When BeAl2O4 (Pnma) is calculated with B3LYP, the atomic volume is 8.2 Å³ per atom. In the lab, it shows a volume of 8.14 Å³/atom (diffraction). When Gd₃Ga₅O₁₂ garnet is calculated with LDA, the polycrystalline shear modulus G is 85.5 GPa, the effective isotropic Young modulus Y is 222 GPa, the isotropic Poisson's ratio is 0.297, the elastic tensor component C11 is 293 GPa, the elastic tensor component C12 is 127 GPa and the elastic tensor component C13 is 127 GPa. In the lab, it shows a shear modulus of 88.41 GPa (garnet, single crystal, 293 K, Hill average of single-crystal constants, adiabatic, ultrasonic pulse), a Young's modulus of 222 GPa (garnet), a Poisson's ratio of 0.281 (garnet, single crystal, 298 K, Hill average of single-crystal constants, adiabatic, ultrasonic pulse), a C11 of 287.03 GPa (garnet, single crystal, 293 K) and a C12 of 116.01 GPa (garnet, single crystal, 293 K). When monoclinic SbTeI (C2/m, monoclinic) is calculated with r2SCAN0, the calculated electronic band gap is 1.99 eV. In experiments on SbTeI (phase not stated), the optical gap is 1.25 eV (along c, light polarised E parallel to c). We ran r2SCAN+D3 on Ca4Al6WO16 (I-43m) (remark: D3 may have made this false) and found that its E_form is -3.19 eV per atom. When hexagonal iridium silicide IrSi₃ (P6₃mc, hexagonal) is calculated with optB88-vdW, the net magnetic moment μ is 0.00 μ_B/atom. When TaNi3 (P21/m) is calculated with AM05, the a is 4.480 Å, the lattice parameter b is 5.053 Å, the lattice constant c is 8.523 Å and the beta is 100.83 °. In the lab, it shows a = 4.532, b = 5.125, c = 8.632 Å (quoted cell, on the paper's own axes). When rhombohedral In(OH)₃ (R3̄, rhombohedral) is calculated with optB88-vdW, the E_form is -1.33 eV per atom. When In(OH)3 (Im-3) is measured, the formation enthalpy is -895 kJ/mol, or -1.33 eV/atom (298 K). When alpha-Gd is calculated with PBE, the elastic tensor component C33 is 69.6 GPa, the elastic tensor component C44 is 19.6 GPa and the elastic tensor component C66 is 22.8 GPa. In the lab, it shows a C33 of 71.23 GPa (single crystal, 300 K) and a C44 of 20.8 GPa (single crystal).